Calculated properties

## hexagonal La2O2S (P-3m1)
MS2 results
unit-cell parameter a: 4.037 Å
length of lattice vector c: 6.918 Å
expt.: a = 4.052, c = 6.941 Å (Ce2O2S type)

## BaGa$_{2}$Ge$_{2}$O$_{8}$ (P2$_{1}$/c, no. 14)
RPBE results
average volume per atom: 17.0 Å3/atom
expt.: volume 15.61 Å³/atom (diffraction)

## PtSe$_{2}$ (P$\bar{3}$m1, no. 164)
PBE results
remark: it relaxed far from the starting structure
average volume per atom: 26.5 Å3/atom
expt.: volume 20.18 Å³/atom (diffraction)

## ScAu (Pm-3m)
r2SCAN0 results
unit-cell parameter a: 3.380 Å
expt.: a = 3.37 Å (diffraction)

## SrGeO3 (Pm-3m)
SCAN results
bulk modulus B: 189 GPa
expt.: bulk modulus 203 GPa (powder, synchrotron X-ray diffraction at 22-55 GPa)

## omeiite (OsAs$_{2}$) (Pnnm, no. 58)
PBE results
average volume per atom: 17.4 Å3/atom
expt.: volume 16.66 Å³/atom (298 K, diffraction)

## beta-FeB (Pnma, no. 62)
HSE06 results
formation energy from the elements: -0.16 eV per atom
expt.: formation enthalpy -17 kcal/mol (298 K)

## C15 CeAl$_{2}$
AM05 results
average volume per atom: 20.3 Å3/atom
expt.: volume 21.74 Å³/atom (diffraction)